[AM05] W (Fm-3m): density of states at the Fermi level = 1.338 states/eV per atom
[AM05] TiPN3 (Amm2): volume = 12.7 Å³/atom
[DFT-PBE] rhombohedral Fe1 Ni1 O6 Si2 (R3̄), +2% (0001) biaxial strain, out-of-plane dimension fixed: net moment = 0.60 μB/atom
[PBE+D4] rock-salt CsBr (Fm-3m) (remark: without LO-TO splitting): top optical phonon = 71 cm-1; vs experiment: CsBr (Pm-3m): highest zone-centre phonon = 76.39 cm⁻¹ (measured phonon dispersion)
[DFT-r2SCAN] S5 Se1 W3, ultrathin sheet, uniaxial strain of +2.25% parallel to the shortest primitive vector: transverse strain in the plane = -0.522 %
[PBE+U] Rb2FeV2O7 (P-421m): lattice constant a = 8.830 Å, lattice constant c = 5.913 Å
[DFT-HSE06] 2H-SnS₂ (P3̄m1): calculated smallest direct gap = 2.399 eV; vs experiment: smallest direct gap = 2.88 eV (optical measurement)
[DFT-r2SCAN] monoclinic Pb5 S4 Se1 (C2/m), +1.5% biaxial strain parallel to (001): energy relative to the unstrained cell = 3.892 meV/atom, mean in-plane stress, positive in tension = 1.539 GPa